Calculated properties

LaNiGe3 (I4mm) by PET-OMat-S (machine-learned potential) → volume per atom 19.1 A^3/atom
Cu4Zn3Al2 (P-3m1) by PET-OMat-S (machine-learned potential) → volume per atom 13.2 A^3/atom
ordered Mg0.4Cd0.6S (R-3m) by r2SCAN+D4 → volume per atom 19.0 A^3/atom
ordered Pb2SnMgTe1.5S2.5 (P1) by DFT-HSE06 → volume per atom 29.3 A^3/atom
CuAg3Pb2Te6 (P1) by DFT-r2SCAN → volume per atom 33.4 A^3/atom
Ti6C2N (P4_2/mnm) by PET-OMAD-S (machine-learned potential) → volume per atom 12.5 A^3/atom
LaCoGeN (P4/nmm) by r2SCAN+rVV10 → volume per atom 15.7 A^3/atom
KAuCl4 (P2_1/c) by DFT-PBEsol → volume per atom 28.0 A^3/atom [experiment: volume = 27.61 Å³/atom (diffraction)]
Ta3Sn (Pm-3n) by DFT-r2SCAN → volume per atom 18.6 A^3/atom [experiment: volume = 18.36 Å³/atom (diffraction)]
Fr2ScAgCl6 (Fm-3m) by DFT-r2SCAN → volume per atom 29.2 A^3/atom
HfZrTi2C2N2 (C2/m) by DFT-r2SCAN → volume per atom 11.1 A^3/atom
ordered Mg0.4Hg0.6S0.8Se0.2 (I-4m2) by DFT-HSE06 → volume per atom 25.4 A^3/atom
Ti3MoZn2 (Cmmm) by DFT-HSE06 → volume per atom 15.6 A^3/atom
TiNiCuAl (F-43m) by EAM (force field) → volume per atom 14.2 A^3/atom
Zr3CN (Imm2) by DFT-PBEsol → volume per atom 14.8 A^3/atom
PtAuAg2 (P-6m2) by EAM (force field) → volume per atom 16.1 A^3/atom